[r2SCAN] GeS (P-6m2): electronic density of states near the Fermi level (within about 0.2 eV) = 0.267 states/eV per atom, average Fermi velocity = 7.140 10⁵ m/s
[PBEsol] TaNbSi2 (P-6m2): calculated E_g = 0.00 eV
[r2SCAN] matlockite-type CaFCl, ε_biax = +3% in the (001) plane, all other strains zero: E_strained − E_unstrained = 11.60 meV per atom, avg. in-plane stress (+ = tension) = 3.764 GPa
[r2SCAN] AlB2-type ScB2 (P6/mmm), +4.5% shear strain between [11-20] and [0001]: electron-phonon coupling constant λ = 0.324, average distance an electron travels between collisions at room temperature = 13.11 nm
[PBEsol] cubic Na2S, (110)-plane biaxial strain: +1.5%: calculated minimum direct energy gap = 2.322 eV
[PBEsol] RuCuTi2 (P4/mmm): elastic modulus C13 = 144.1 GPa, elastic modulus C33 = 219.9 GPa, elastic modulus C44 = 70.84 GPa, intraband plasma frequency ω_p (isotropic average) = 4.296 eV, ħω_p,ab = 4.159 eV, intraband plasma energy for polarisation parallel to the c axis = 4.557 eV
[optB88-vdW] fluorite-type CoSi2 (Fm-3m), uniaxially strained by -1% along [001]: electronic density of states near the Fermi level (within about 0.2 eV) = 0.354 states/eV per atom, average Fermi velocity = 7.287 10⁵ m/s, E_strained − E_unstrained = 0.464 meV per atom, longitudinal stress in uniaxial tension (+) or compression (−) = -1.185 GPa
[r2SCAN] AlB2-type MgB2: lowest zone-center optical phonon frequency (negative if imaginary) = 343.6 cm^-1, basal-plane resistivity due to electron-phonon scattering at room temperature = 6.636 μΩ-cm, ρ_ph(300 K) along c = 6.190 μΩ-cm, electron-phonon coupling constant λ = 0.683, average distance an electron travels between collisions at room temperature = 18.51 nm; vs lab value: resistivity 9.6 μΩ cm (polycrystal, 300 K), resistivity 16 μΩ cm (single crystal, 270 K, approximate), electron–phonon coupling constant 0.89 (polycrystal, 87.7% dense, by McMillan's formula, McMillan formula with Tc = 39 K)
[PET-OMAD-S (machine-learned potential)] HInO2 (Pmn2_1): arithmetic mean of the Voigt and Reuss shear moduli = 67.15 GPa, VRH Young's modulus = 171.8 GPa, Poisson's ratio ν_H in the Hill approximation = 0.279, polycrystalline longitudinal sound velocity = 5.960 km/s, polycrystalline shear wave velocity = 3.297 km/s, Debye temperature derived from elastic moduli = 508.7 K
[rev-vdW-DF2] graphite (C) (P63/mmc), +0.5% biaxial strain in the (0001) plane: elastic modulus C44 = 8.05 GPa, E_strained − E_unstrained = 1.501 meV per atom, avg. in-plane stress (+ = tension) = 6.096 GPa, Poisson's ratio ν_H in the Hill approximation = 0.193; vs lab value: unstrained C (graphite, P63/mmc): C44 4 GPa (velocity of sound), Poisson's ratio 0.31 (polycrystal, 298 K, isotropic graphite, extrapolated to zero porosity)
[r2SCAN] TaNbP2 (P4/mmm): volumetric mass density = 8.638 g/cc, avg. NN distance r_NN = 2.526 Å, unit cell dimension a = 3.575 Å, unit-cell parameter c = 5.052 Å, avg. NN distance at the P site (6 neighbors) = 2.527 Å
[r2SCAN] TaNb2 (Fd-3m), keeping the TaV2 lattice: lowest zone-center optical phonon frequency (negative if imaginary) = 157.8 cm^-1, electron-phonon coupling constant λ = 0.304, average distance an electron travels between collisions at room temperature = 9.665 nm
[PBE0@PBE] alpha-GeTe (R3m): calculated E_g = 1.26 eV; vs lab value: optical gap 0.8 eV (crystalline, approximate absorption edge, probably Burstein-shifted above the true gap)
[PBEsol+D3] AlAs, uniaxial ε_[110] = -3.6%, ε_⊥ = 0: hole conductivity effective mass (directional harmonic mean) = 0.244 m₀
[PBEsol] InAlP2 (P3m1), keeping the GaAlP2 lattice: hole conductivity effective mass (directional harmonic mean) = 0.352 m₀
[r2SCAN] BGaP2 (R3m): polycrystalline shear wave velocity = 4.761 km/s, Debye temperature derived from elastic moduli = 623.5 K
[LDA] K2S (Fm-3m): volume per atom = 31.1 Å3/atom; vs lab value: volume 33.65 Å³/atom (diffraction)
[PET-OMat-S (machine-learned potential)] VNbCN (R3m): ΔE_f = -0.74 eV per atom
[GW (G₀W₀@PBEsol)] AlN: calculated minimum direct energy gap = 5.779 eV; vs lab value: band gap 6.3 eV (2H wurtzite, direct)
[GLLB-SC] antifluorite Li2S (Fm-3m), +2.4% biaxial strain in the (111) plane: electron band mass = 0.43 m₀
[rSCAN] zinc blende AlP (F-43m), external pressure of 2 GPa: hole conductivity effective mass (directional harmonic mean) = 0.368 m₀
[PBEsol] Ti2AlB6 (R-3m): polycrystalline longitudinal sound velocity = 11.37 km/s, polycrystalline shear wave velocity = 7.289 km/s, Debye temperature derived from elastic moduli = 1174 K
[PBEsol] α-Li2O: polycrystalline longitudinal sound velocity = 9.347 km/s, polycrystalline shear wave velocity = 5.891 km/s, Debye temperature derived from elastic moduli = 963.8 K
[PBEsol] CsCl-type TiRu: unit cell dimension a = 3.046 Å, volumetric mass density = 8.754 g/cc, avg. NN distance r_NN = 2.638 Å, average distance from Ti to its 8 nearest neighbors = 2.638 Å; vs lab value: a = 3.06 Å (CsCl type)
[PET-OMat-S (machine-learned potential)] wurtzite MgSe (P6_3mc): orientation-averaged phonon thermal conductivity at room temperature = 18.56 W/m·K, lattice thermal conductivity perpendicular to the c axis at room temperature = 17.41 W/m·K, κ_L along the c axis at room temperature = 20.84 W/m·K, orientation-averaged phonon thermal conductivity at room temperature for isotopically pure material = 19.94 W/m·K
[PBEsol] KYS2 (R-3m), +1.5% biaxial strain in the (0001) plane: arithmetic mean of the Voigt and Reuss shear moduli = 29.19 GPa, VRH Young's modulus = 71.59 GPa, elastic modulus C11 = 91.51 GPa, elastic modulus C12 = 22.82 GPa, elastic modulus C13 = 23.85 GPa
[PET-MAD-S 1.6 (machine-learned potential)] α-quartz SiO2 (P3121): orientation-averaged phonon thermal conductivity at room temperature = 6.188 W/m·K, lattice thermal conductivity perpendicular to the c axis at room temperature = 4.761 W/m·K, κ_L along the c axis at room temperature = 9.042 W/m·K, orientation-averaged phonon thermal conductivity at room temperature for isotopically pure material = 6.202 W/m·K; vs lab value: thermal conductivity 9 W/(m K) (quartz, typical rounded value), thermal conductivity 6.19 W/(m K) (quartz, in the basal plane, 323 K), thermal conductivity 12 W/(m K) (α-quartz, along c, 273 K)
[PBEsol] GaAl2P3 (I-4m2), +1.6% uniaxial strain along [001]: lowest zone-center optical phonon frequency (negative if imaginary) = 106.8 cm^-1, orientation-averaged phonon thermal conductivity at room temperature = 38.44 W/m·K, lattice thermal conductivity perpendicular to the c axis at room temperature = 42.69 W/m·K, orientation-averaged phonon thermal conductivity at room temperature for isotopically pure material = 39.23 W/m·K
[PBEsol] rhombohedral Al4C3: compression modulus = 165 GPa; vs lab value: bulk modulus 233 GPa
[PBE] D022 TiAl3 (I4/mmm): lowest zone-center optical phonon frequency (negative if imaginary) = 193.3 cm^-1
[PBEsol] MoRhAl2 (P4/mmm): compression modulus = 193 GPa
[PBEsol] YRh3C (Pm-3m), keeping the YRh3B lattice: avg. NN distance r_NN = 2.247 Å, avg. NN distance at the C site (6 neighbors) = 2.075 Å